| formula | symmetry | case | lab value | method | remark | result |
|---|---|---|---|---|---|---|
| PbSn2O3 | Pmmn | sheet, 1 layer | - | rev-vdW-DF2 | - | calculated electronic band gap 2.49 eV |
| MgSnAs₂ | R3m | - | - | BLYP | doubtful | near-Fermi-level density of states (DOS, window half-width ≈ 0.2 eV) 0.077 states/eV per atom |
| In₄P₂AsSb | R3m | Mg on the In site (Mg(In)) (next to 3 P and 1 Sb), 1 in 16 | - | r2SCAN+D3(BJ) | doubtful: the moment doesn't fit the electron count, so bands are partly filled on this k-mesh | calculated E_gap (HOMO-LUMO) 0.000 eV |
| Ni₂Cu₃ (100) | C2/m | 10.8 Å film | - | DFT (LDA) | - | work function φ 5.18 eV |
| SnGe₂Se₂Te (11-20) | P3m1 | 6.2 Å film | - | GLLB-SC | - | calculated electronic band gap 1.14 eV |
| 3R-MoS2 | R3m | sheet, 4 layers | - | PBE+D3(BJ) | - | calculated electronic band gap 0.89 eV |
| zinc selenogallate (ZnGa₂Se₄) | I-4 | In on the Zn site (In(Zn)), under +3% of biaxial strain in the (001) plane, 1 in 5 | - | DFT-PBE | - | a-axis length 5.799 angstrom; unit cell dimension c 10.89 angstrom; doped-site bond distance d_avg, averaged over the 4 nearest neighbours 2.726 angstrom; change in cell volume per atom 1.303 % |
| W₂Se₃S | Cm | freestanding sheet, 1 layer | - | rev-vdW-DF2 | - | electron effective mass 0.43 m₀ |
| CdSb₂ (100) | Pna2₁ | 5.7 Å film | - | DFT-PBE | - | specific surface energy 0.19 J/m2 |
| Co₂ZrSi₂ | I4/mmm | - | - | PET-OMAD-S (machine-learned potential) | - | volume per atom 13.1 Å³ per atom |
| calcium iridate (CaIrO₃) | Cmcm | - | - | LAK | - | near-Fermi-level density of states (DOS, window half-width ≈ 0.4 eV) 0.236 states/eV per atom; spin polarization near the Fermi level -73.49 %; max. atomic spin moment ms 0.657 Bohr magnetons |
| TaSi₄C₅ | P3m1 | B on the C site (B(C)) (site 5 of 5), 1 in 20 | - | DFT-PBEsol | - | a-axis length 3.154 angstrom; unit cell dimension c 13.03 angstrom; doped-site bond distance d_avg, averaged over the 4 nearest neighbours 1.941 angstrom; change in cell volume per atom 1.011 % |
| orthorhombic calcium dibromide | - | Se on the Br site (Se(Br)), 1 in 16 | - | DFT (LDA) | - | cell spin magnetic moment 1 Bohr magnetons; max. atomic spin moment ms 0.567 Bohr magnetons |
| Sn₃SSe₅ | R3 | freestanding sheet, 1 layer | - | DFT (LDA) | doubtful | electron affinity χ 5.27 eV |
| CoNi₃Si₈ | Pmmm | neutral B at an interstitial site (Bᵢ), 24-atom cell, from the pure elements | - | DFT (LDA) | - | defect formation energy 3.82 eV |
| α-GeSe | Pnma | sheet, 3 layers | GeSe (Pnma): electron affinity = 4.27 eV (ionisation energy less the band gap) | DFT-PBEsol | - | electron affinity χ 3.71 eV |